Q: What does PBEsol give for C40 CrSi2 in P6222?
A: The elastic constant C33 is 439.4 GPa, the elastic constant C44 is 160.2 GPa, the Poisson's ratio (Hill average) is 0.187, the longitudinal speed of sound in a polycrystal is 9.166 km/s, the transverse speed of sound in a polycrystal is 5.688 km/s and the elastic Debye temperature is 825.0 K.
As measured, CrSi2 (P6222) has a C33 of 385.2 GPa (single crystal), a C44 of 149.1 GPa (single crystal), a Poisson's ratio of 0.16 (single crystal) and a Debye temperature of 793 K (single crystal, from elastic constants, from the single-crystal elastic constants of Nakamura).

Q: What does PBEsol give for Sc₂AlN₃ in No. 139 (+1.5% strain applied along the [001] axis)?
A: The elastic constant C33 is 348.6 GPa, the elastic constant C44 is 180.0 GPa, the energy relative to the unstrained cell is 2.268 meV/atom, the uniaxial stress, positive in tension is 4.736 GPa, the Poisson's ratio (Hill average) is 0.191 and the longitudinal speed of sound in a polycrystal is 10.08 km/s.

Task: estimate the PBEsol result for NaSnAs in No. 186.
Answer: elastic constant C33 36.19 GPa, elastic constant C44 12.91 GPa, Poisson's ratio (Hill average) 0.251, longitudinal speed of sound in a polycrystal 3.446 km/s, transverse speed of sound in a polycrystal 1.987 km/s and elastic Debye temperature 218.9 K

Task: estimate the PBEsol result for InAlN₂ in No. 166.
Answer: elastic constant C33 470.0 GPa, elastic constant C44 121.1 GPa, Poisson's ratio (Hill average) 0.241, longitudinal speed of sound in a polycrystal 7.628 km/s, transverse speed of sound in a polycrystal 4.458 km/s and elastic Debye temperature 674.3 K

Task: estimate the PBEsol result for Ti₂CuAl in No. 123.
Answer: elastic constant C33 182.8 GPa, elastic constant C44 106.4 GPa, Drude plasma energy (mean over directions) 3.772 eV, Drude plasma energy (in the basal plane) 4.092 eV, Drude plasma energy (along c) 3.032 eV and resistivity times mean free path, ρλ (mean over directions) 11.88 10⁻¹⁶ Ω m²

Task: estimate the PBEsol result for MgSc in No. 166.
Answer: elastic constant C33 125.6 GPa, elastic constant C44 26.24 GPa, highest zone-centre vibration of the computed cell 266.8 cm⁻¹, Poisson's ratio (Hill average) 0.267, longitudinal speed of sound in a polycrystal 5.973 km/s and transverse speed of sound in a polycrystal 3.369 km/s

Q: What does r2SCAN give for ZrHfC₂ in No. 123 (lattice parameters set to ZrTaC₂ values)?
A: The elastic constant C33 is 662.8 GPa, the elastic constant C44 is 186.6 GPa, the Drude plasma energy (mean over directions) is 3.322 eV, the Drude plasma energy (in the basal plane) is 3.325 eV, the Drude plasma energy (along c) is 3.317 eV and the resistivity times mean free path, ρλ (mean over directions) is 31.24 10⁻¹⁶ Ω m².

Task: estimate the PBEsol result for TaRu₂Al in No. 123.
Answer: elastic constant C33 446.6 GPa, elastic constant C44 136.6 GPa, Drude plasma energy (mean over directions) 2.786 eV, Drude plasma energy (in the basal plane) 2.217 eV, Drude plasma energy (along c) 3.667 eV and resistivity times mean free path, ρλ (mean over directions) 39.43 10⁻¹⁶ Ω m²